DFT results

formula; symmetry; system; functional; remark; result; measured
Cs2Nb2I3Br3; Amm2; Cl substituting for I (5-fold site), 1 in 9; PBE; -; "theoretical largest spacing between adjacent energy levels near the Fermi level 0.739 eV; theoretical HOMO-LUMO gap 0.739 eV"; -
Cd3HgZnSe5; Cm; -; HSE06@PBE; -; "theoretical largest spacing between adjacent energy levels near the Fermi level 1.093 eV; theoretical HOMO-LUMO gap 1.093 eV"; -
In3Ga2AlAs6; P3m1; Te substituting for As (site 6 of 6), 1 in 18; r²SCAN; -; "theoretical largest spacing between adjacent energy levels near the Fermi level 0.211 eV; theoretical HOMO-LUMO gap 0.000 eV"; -
SnGeSSe3; P3m1; -; HSE06; -; "theoretical largest spacing between adjacent energy levels near the Fermi level 0.771 eV; theoretical HOMO-LUMO gap 0.771 eV"; -
K2S; Fm-3m; -; PBE; -; "theoretical largest spacing between adjacent energy levels near the Fermi level 2.326 eV; theoretical HOMO-LUMO gap 2.326 eV"; -
hexagonal Na3Bi; P63/mmc; -; r²SCAN0; doubtful; "theoretical largest spacing between adjacent energy levels near the Fermi level 0.487 eV; theoretical HOMO-LUMO gap 0.487 eV"; Na3Bi (6-layer polytype, P63/mmc): band gap = 0.07 eV (film, 4 layers, 4.5 K, scanning tunnelling spectroscopy)
SnGeSTe; R3m; -; r²SCAN; -; "theoretical largest spacing between adjacent energy levels near the Fermi level 0.562 eV; theoretical HOMO-LUMO gap 0.562 eV"; -
α-cristobalite SiO2; P4_12_12; -; PBEsol; -; "theoretical largest spacing between adjacent energy levels near the Fermi level 7.027 eV; theoretical HOMO-LUMO gap 7.027 eV"; SiO2 (phase not stated): band gap = 8.6 eV
PbSi2C3; P6_3mc; -; LDA; -; "theoretical largest spacing between adjacent energy levels near the Fermi level 0.499 eV; theoretical HOMO-LUMO gap 0.499 eV"; -
La2O2Se; P-3m1; neutral lanthanum monovacancy, 30 atoms/cell; LDA; -; "theoretical largest spacing between adjacent energy levels near the Fermi level 2.213 eV; theoretical HOMO-LUMO gap 0.000 eV"; -
wurtzite CdSe; P6_3mc; phosphorus-for-selenium substitution, 1/18 substitution; HSE06; -; "theoretical largest spacing between adjacent energy levels near the Fermi level 1.224 eV; theoretical HOMO-LUMO gap 0.104 eV; maximum spin magnetic moment on a single atom 0.156 Bohr magnetons"; undoped CdSe (hexagonal, P63mc): band gap = 1.74 eV
MgCdTe2; R3m; -2% biaxial strain in the (0001) plane ({111} of the parent cubic lattice); PBEsol+D3; -; "theoretical largest spacing between adjacent energy levels near the Fermi level 1.296 eV; theoretical HOMO-LUMO gap 1.296 eV"; -
Na4Cl3Br; Immm; neutral chlorine monovacancy (site 1 of 2), -0.75% biaxial strain in the (100) plane, 32-atom supercell; PBE; doubtful; theoretical largest spacing between adjacent energy levels near the Fermi level 3.500 eV; -
In3AlP2As2; Pmm2; -; LDA; -; "theoretical largest spacing between adjacent energy levels near the Fermi level 0.352 eV; theoretical HOMO-LUMO gap 0.352 eV"; -
WMoO6; P4/nmm; -; HSE03; -; "theoretical largest spacing between adjacent energy levels near the Fermi level 1.006 eV; theoretical HOMO-LUMO gap 1.006 eV"; -
chalcopyrite CdGeAs2; I-42d; -; PW91; doubtful: the k-points may have missed a band edge, or a crossing of bands; "theoretical largest spacing between adjacent energy levels near the Fermi level 0.237 eV; theoretical HOMO-LUMO gap 0.237 eV"; band gap = 0.53 eV